DFT results

GaInHgS4 (No. 82)
functional: r2SCAN
computed min. direct gap: 1.78 eV

chalcopyrite CuGaSe2 (I-42d)
functional: HSE06
computed min. direct gap: 1.34 eV
computed Eg (with SOC): 1.27 eV
observed: band gap = 1.63 eV (chalcopyrite, 298 K), band gap = 1.73 eV (chalcopyrite, low temperature)

In3CuSe5 (No. 20)
functional: HSE06
computed min. direct gap: 0.90 eV
computed Eg (with SOC): 0.85 eV
volumetric mass density: 5.39 g/cm3
E_hull (compound itself excluded from the hull): 7 meV/atom
observed: In3CuSe5 (phase not stated): band gap = 1.21 eV (ordered vacancy compound, depends on preparation)

Ba3Sb4 (No. 43)
functional: HSE06
computed min. direct gap: 0.98 eV
computed Eg (with SOC): 0.72 eV

half-Heusler NiLuSb
functional: HSE06
computed min. direct gap: 1.48 eV
computed Eg (with SOC): 0.31 eV

AlCdPSe (No. 160)
functional: HSE06
computed min. direct gap: 2.35 eV

In3CrO6 (Ia-3)
functional: HSE06
computed min. direct gap: 3.25 eV

LaBN2 (P-1)
functional: HSE06
computed min. direct gap: 3.42 eV
computed Eg (with SOC): 3.26 eV
volumetric mass density: 5.84 g/cm3
E_hull (compound itself excluded from the hull): -13 meV/atom

nickel orthotitanate (No. 227)
functional: r2SCAN+U
computed min. direct gap: 3.61 eV

Cr2BiGdO8 (No. 119)
functional: HSE06
computed min. direct gap: 1.19 eV

LSO (LSO)
functional: HSE06
computed min. direct gap: 6.25 eV
observed: optical gap = 6.6 eV (8 K)

Ag2RaGeS4 (No. 121)
functional: HSE06
computed min. direct gap: 2.29 eV
computed Eg (with SOC): 1.69 eV

Sr2SiS4 (No. 11)
functional: HSE06
computed min. direct gap: 4.17 eV
observed: band gap = 4.35 eV (monoclinic P21/m, powder, diffuse reflectance)

GaHg2CuSe4 (No. 121)
functional: HSEsol
computed min. direct gap: 0.49 eV
volumetric mass density: 7.15 g/cm3
E_hull (compound itself excluded from the hull): 15 meV/atom

NaGeTaO5 (No. 15)
functional: HSE06
computed min. direct gap: 5.13 eV
computed Eg (with SOC): 5.11 eV

AgH2As3O9 (No. 2)
functional: HSE06
computed min. direct gap: 2.78 eV
computed Eg (with SOC): 2.67 eV

Ag3PTe4 (No. 31)
functional: HSE06
computed min. direct gap: 0.64 eV
computed Eg (with SOC): 0.49 eV

Ag3ScCl6 (R-3)
functional: r2SCAN+rVV10
computed min. direct gap: 2.75 eV

alpha-bismuth tetratitanate
functional: HSE06
computed min. direct gap: 3.97 eV
computed Eg (with SOC): 3.65 eV
volumetric mass density: 6.26 g/cm3
E_hull (compound itself excluded from the hull): -3 meV/atom
observed: optical gap = 3.24 eV (monoclinic, powder, UV-Vis diffuse reflectance), density = 6.1 g/cm³ (single crystal, pycnometric)

MnSnI4 (P2/c)
functional: HSE06
computed min. direct gap: 2.94 eV

Sm2C3N6 (No. 12)
functional: HSE06
remark: 4f levels left out
computed min. direct gap: 3.73 eV

colquiriite LiCAF
functional: HSE06
computed min. direct gap: 10.36 eV
observed: optical gap = 11.07 eV (VUV absorption edge at 112 nm)

InSr3As3 (No. 64)
functional: HSE06
computed min. direct gap: 1.20 eV
computed Eg (with SOC): 1.12 eV

ferroelectric strontium bismuth tantalate
functional: HSE06
computed min. direct gap: 3.81 eV
volumetric mass density: 8.60 g/cm3
E_hull (compound itself excluded from the hull): -12 meV/atom
observed: band gap = 3.94 eV (photoconductivity), density = 8.785 g/cm³ (orthorhombic layered perovskite, theoretical density from lattice constants)